Computed values

crystal & space group & system & functional & remark & result & experiment \\
\hline
MoSSe₃V & #156 & neutral point defect Vac_Se (site 3 of 3), 24-atom cell & PBE+D3(BJ) & - & density of electronic states g(E) within roughly 0.4 eV on either side of the Fermi level 0.364 states/eV per atom; spin polarization around the Fermi energy -25.45 %; net spin magnetic moment per cell 3.267 μ_B; largest local magnetic moment (spin contribution) 0.744 μ_B & - \\
face-centered cubic Ag(111) & - & film 21.1 angstroms in thickness & PBE+D3 & - & density of electronic states g(E) within roughly 0.2 eV on either side of the Fermi level 0.281 states/eV per atom & - \\
ordered Sn$_{1.5}$Ge$_{0.5}$SiN$_4$ & No. 6 & neutral N-site vacancy (site 8 of 8), 28-atom cell, chemical potentials of the pure elements & LDA & doubtful: it includes the strain energy of another functional's geometry & formation enthalpy 1.54 eV & - \\
ordered Ge$_{0.5}$Si$_{0.5}$O$_2$ & No. 20 & Al substituting for Ge, 1-in-4 replacement & PBEsol & - & cell parameter a 7.192 Å; b-axis lattice constant 7.203 Å; cell length c 7.014 Å; average distance from the dopant site to its 4 nearest neighbors 1.744 Å; ΔV$_{atom}$/V$_{atom}$ 3.563 % & - \\
CoPt & No. 51 & - & PBEsol & - & cell parameter a 4.261 Å; b-axis lattice constant 2.674 Å; cell length c 4.563 Å; crystallographic density D$_x$ 16.23 g cm⁻³; average distance from each atom to its closest neighbor 2.586 Å; min. internuclear distance 2.586 Å & CoPt (P4/mmm): density = 15.5 g/cm³ (permanent magnet grade) \\
Zn$_2$Sc$_3$GaO$_8$ & No. 166 & - & PBE & - & harmonic mean of the directional hole effective masses 1.464 m_0; Hill shear modulus 71.30 GPa; VRH Young's modulus 184.8 GPa; maximum phonon frequency at Γ (simulation cell) 618.5 cm^-1; E$_{mix}$ (ref. ZnGa$_2$O$_4$ and ZnSc$_2$O$_4$, both Fd$\bar{3}$m) 22.83 meV per atom; Poisson's ratio (Hill) 0.296 & - \\
PtCuAl$_4$ & No. 97 & neutral Al-site vacancy, 24-atom cell, chemical potentials of the pure elements & PBEsol & - & formation enthalpy 1.61 eV & - \\
Mg4SiGe3N8 & P1 & - & PBEsol & - & effective mass of electrons 0.28 m_0 & - \\
L11 PtCu(10$\bar{1}$0) & No. 166 & film 3.9 angstroms in thickness & PBE & - & surface formation energy 1.70 J m-2 & - \\
CdMn$_3$Te$_4$ & No. 164 & - & r²SCAN & not the ground state; doubtful: it includes the strain energy of another functional's geometry & ΔE$_f$ -0.42 eV/atom & - \\
Hf$_2$ZrS$_6$ & No. 12 & - & HSE06@PBE & - & calculated lowest direct bandgap 1.921 eV & - \\
rocksalt LaSb(001) & - & film 12.9 angstroms in thickness & PBEsol & - & calculated electronic band gap 0.00 eV & bulk LaSb (NaCl type, Fm-3m): band gap = 0 eV (a metal, no gap) \\
Sr2TiSnO6 & Fm-3m & - & PBE & - & static dielectric constant ε$_0$ 55.3 & - \\
HfTi$_2$N$_2$O(110) & No. 107 & film 6.5 angstroms in thickness & LDA & - & density of electronic states g(E) within roughly 0.2 eV on either side of the Fermi level 0.524 states/eV per atom & - \\
ordered Hf$_{0.6}$Zr$_{0.4}$N & No. 71 & neutral Zr-on-Hf antisite (site 2 of 2), 30-atom simulation cell & PBEsol & - & density of electronic states g(E) within roughly 0.4 eV on either side of the Fermi level 0.304 states/eV per atom & - \\
ordered Zr$_{0.5}$Ti$_{0.5}$N(010) & No. 12 & film 4.7 angstroms in thickness & PBEsol & - & surface formation energy 2.90 J m-2 & - \\
Fe$_2$Co(100) & No. 69 & film 5.6 angstroms in thickness & EAM (force field) & - & surface formation energy 1.89 J m-2 & - \\
Cs$_2$Te$_3$ & No. 9 & - & HSE06@PBE & - & calculated widest band gap in the vicinity of the Fermi level 1.054 eV; calculated E$_{LUMO}$ − E$_{HOMO}$ 1.054 eV & - \\
FeSe & No. 129 & two-dimensional (2D) nanosheet, 1L nanosheet & LDA & doubtful & density of electronic states g(E) within roughly 0.2 eV on either side of the Fermi level 0.714 states/eV per atom & - \\
SnGe$_4$Si & No. 156 & - & PBEsol & - & density of electronic states g(E) within roughly 0.4 eV on either side of the Fermi level 0.086 states/eV per atom & - \\
Nb$_2$CN(10$\bar{1}$0) & No. 166 & film 5.4 angstroms in thickness & PBE & - & WF 3.92 eV & - \\
ordered In$_{0.8}$Ga$_{0.2}$P$_{0.8}$As$_{0.2}$ & No. 8 & - & PBEsol & - & cell parameter a 21.43 Å; b-axis lattice constant 4.116 Å; cell length c 5.821 Å; crystallographic density D$_x$ 4.890 g cm⁻³; average distance from each atom to its closest neighbor 2.480 Å; β angle of the conventional unit cell 105.7 deg & - \\
ε-In$_2$S$_3$ & - & - & r²SCAN+rVV10 & - & V/N 22.1 Å³ per atom & volume = 21.83 Å³/atom (diffraction) \\
B20 CoSi(001) & - & film 8.9 angstroms in thickness & PBE & - & average distance from each atom to its closest neighbor 2.315 Å; z$_{max}$ − z$_{min}$ of the slab's atomic positions 7.373 Å; min. internuclear distance 2.292 Å & - \\
Ge2PbC3 & P3m1 & Sn substituting for Ge (site 2 of 2), 1 in 8 & WC & - & density of electronic states g(E) within roughly 0.4 eV on either side of the Fermi level 0.164 states/eV per atom & - \\
Si$_3$GeSn$_2$(100) & No. 119 & 6.2 Å slab, dangling bonds saturated with H & MACE-MPA-0 (machine-learned potential) & - & surface energy γ relative to the bulk crystal and gas-phase H$_2$ 0.203 J m-2 & - \\
tetragonal ZrOS(100) & - & film 9.0 angstroms in thickness & LDA & - & calculated lowest direct bandgap 1.562 eV & - \\
Ca$_2$CuO$_2$Cl$_2$(100) & No. 139 & film 5.7 angstroms in thickness & PBE & - & WF 4.59 eV & - \\
CoCu(11$\bar{2}$0) & No. 187 & film 4.9 angstroms in thickness & PET-OMat-S (machine-learned potential) & - & surface formation energy 1.95 J m-2 & - \\
Li$_2$AgIn & No. 216 & neutral In-on-Ag antisite, 32-atom simulation cell & WC & - & density of electronic states g(E) within roughly 0.4 eV on either side of the Fermi level 0.317 states/eV per atom & - \\
α-CuInSe$_2$(110) & - & film 6.1 angstroms in thickness & PBEsol & - & average distance from each atom to its closest neighbor 2.402 Å; z$_{max}$ − z$_{min}$ of the slab's atomic positions 4.489 Å; min. internuclear distance 2.324 Å & - \\
3R-MoS2 & R3m & sheet, 5 layers & PBE+D3(BJ) & - & harmonic mean of the directional hole effective masses 0.689 m_0 & - \\